CdYZn4 (space group P6/mmm) / r2SCAN / ρ$_{ph}$(300 K) in the ab plane: 20.33 μΩ·cm / phonon-limited resistivity along the c axis at 300 K: 29.22 μΩ·cm / dimensionless electron–phonon coupling λ$_{el}$-ph: 0.677 / electronic MFP λ$_e$ (T = 300 K): 5.667 nm
Hf$_2$NbTa$_3$C$_6$ (space group #156), on the lattice of Ta3NbTi2C6 / r2SCAN / ρ$_{ph}$(300 K) in the ab plane: 19.07 μΩ·cm / phonon-limited resistivity along the c axis at 300 K: 18.66 μΩ·cm / dimensionless electron–phonon coupling λ$_{el}$-ph: 0.597 / electronic MFP λ$_e$ (T = 300 K): 6.148 nm
Ba-I, -1.5% biaxial strain in the (001) plane / r2SCAN / ρ$_{ph}$(300 K) in the ab plane: 25.31 μΩ·cm / phonon-limited resistivity along the c axis at 300 K: 24.41 μΩ·cm / dimensionless electron–phonon coupling λ$_{el}$-ph: 0.224 / electronic MFP λ$_e$ (T = 300 K): 13.40 nm [measured: unstrained Ba (Im-3m): resistivity = 33.2 μΩ cm (polycrystal, 293 K, handbook value); unstrained Ba (bcc, Im-3m): resistivity = 34 μΩ cm (300 K)]
InAlZr$_2$ (space group #139) / r2SCAN / ρ$_{ph}$(300 K) in the ab plane: 15.74 μΩ·cm / phonon-limited resistivity along the c axis at 300 K: 39.19 μΩ·cm / dimensionless electron–phonon coupling λ$_{el}$-ph: 0.388 / electronic MFP λ$_e$ (T = 300 K): 7.375 nm
Al$_3$Ni$_2$Co (space group #164) / r2SCAN / ρ$_{ph}$(300 K) in the ab plane: 9.244 μΩ·cm / phonon-limited resistivity along the c axis at 300 K: 9.479 μΩ·cm / dimensionless electron–phonon coupling λ$_{el}$-ph: 0.324 / electronic MFP λ$_e$ (T = 300 K): 15.49 nm
InTi$_4$C$_2$S (space group #187) / r2SCAN / ρ$_{ph}$(300 K) in the ab plane: 14.22 μΩ·cm / phonon-limited resistivity along the c axis at 300 K: 34.08 μΩ·cm / dimensionless electron–phonon coupling λ$_{el}$-ph: 0.141 / electronic MFP λ$_e$ (T = 300 K): 14.97 nm
Ag$_2$LaSrAs$_2$ (space group #164) / r2SCAN / ρ$_{ph}$(300 K) in the ab plane: 66.72 μΩ·cm / phonon-limited resistivity along the c axis at 300 K: 309.7 μΩ·cm / dimensionless electron–phonon coupling λ$_{el}$-ph: 0.472 / electronic MFP λ$_e$ (T = 300 K): 3.682 nm
TaTiMg (space group #129) / r2SCAN / ρ$_{ph}$(300 K) in the ab plane: 41.84 μΩ·cm / phonon-limited resistivity along the c axis at 300 K: 81.43 μΩ·cm / dimensionless electron–phonon coupling λ$_{el}$-ph: 0.559 / electronic MFP λ$_e$ (T = 300 K): 3.311 nm
Ta4GaC2As (space group P-6m2), on the lattice of Ta4SnC2As / r2SCAN / ρ$_{ph}$(300 K) in the ab plane: 17.74 μΩ·cm / phonon-limited resistivity along the c axis at 300 K: 81.69 μΩ·cm / dimensionless electron–phonon coupling λ$_{el}$-ph: 0.414 / electronic MFP λ$_e$ (T = 300 K): 7.098 nm
TiP-type ZrAs / r2SCAN / ρ$_{ph}$(300 K) in the ab plane: 32.09 μΩ·cm / phonon-limited resistivity along the c axis at 300 K: 53.24 μΩ·cm / dimensionless electron–phonon coupling λ$_{el}$-ph: 0.250 / electronic MFP λ$_e$ (T = 300 K): 7.659 nm [measured: resistivity = 393 μΩ cm (powder, 300 K, four-lead)]
AlAuSr$_2$ (space group #160) / r2SCAN / ρ$_{ph}$(300 K) in the ab plane: 30.55 μΩ·cm / phonon-limited resistivity along the c axis at 300 K: 48.56 μΩ·cm / dimensionless electron–phonon coupling λ$_{el}$-ph: 0.367 / electronic MFP λ$_e$ (T = 300 K): 6.370 nm
LuLaS$_2$ (space group #123) / r2SCAN / ρ$_{ph}$(300 K) in the ab plane: 37.14 μΩ·cm / phonon-limited resistivity along the c axis at 300 K: 33.21 μΩ·cm / dimensionless electron–phonon coupling λ$_{el}$-ph: 0.920 / electronic MFP λ$_e$ (T = 300 K): 3.178 nm